Calculated properties

Within B3LYP, cubic perovskite TaKO3 is found to have a calculated Eg of 3.79 eV. In the lab, it shows a band gap of 3.6 eV (powder, diffuse reflectance absorption spectroscopy).

Within PBE, the (101) face of AlZr2 (No. 140) (thickness t = 8.5 Å) is found to have an electronic density of states near the Fermi level (within about 0.2 eV) of 1.192 states/eV per atom.

Within PET-MAD-S 1.6 (machine-learned potential), a silver substitutional on cadmium (AgCd) in SnCdP2 (No. 160) (1 out of 7) is found to have a substitution energy of 1.06 eV.

Within PBE, ScInO3 (R3c) is found to have a total (electronic + ionic) dielectric constant of 17.7.

Ir2Se3 (No. 60) was studied in PBEsol, where its polycrystalline shear modulus in the Voigt-Reuss-Hill approximation equals 79.66 GPa, its aggregate Young's modulus Y (VRH) equals 206.2 GPa and its νH equals 0.294.

A niobium substitutional on vanadium (Nb(V)) (site 7 of 7) in Al4V7TiC4 (No. 6) (doped with 7.14% niobium) was studied in r2SCAN, where its lattice parameter a equals 5.048 Å, its b equals 2.916 Å, its c-axis lattice parameter equals 13.28 Å, its avg. dopant–NN distance (3 neighbors) equals 2.128 Å and its volume change per atom equals 1.528 %.

Within PBE, the (001) face of SiGe (No. 51) (H-capped slab of thickness 5.6 Å) is found to have a valence band maximum below the vacuum level of 5.26 eV.

Ga2In4P3Sb2As (No. 8) was studied in PBEsol, where its energy of mixing ΔE_mix (reference states: In4Ga2P3Sb3 and In4Ga2P3As3, both in space group Cm) equals 8.668 meV atom⁻¹.

TaAgS3 (No. 63) was studied in PBE, where its electronic density of states near the Fermi level (within about 0.4 eV) equals 0.058 states/eV per atom.

Ge3Sb2S3Te3 (No. 8) was studied in r2SCAN, where its me* equals 0.17 m_e.

A neutral oxygen monovacancy (VO) (next to 2 Si) in TiSi2O6 (No. 21) (36 atoms per supercell) was studied in PBE, where its average outward breathing displacement of the defect's nearest neighbours equals -0.302 Å and its largest host-atom relaxation distance equals 0.340 Å.

A sheet of TaSe2 (P63/mmc) (1 layer) was studied in LDA, where its electronic density of states near the Fermi level (within about 0.2 eV) equals 0.818 states/eV per atom.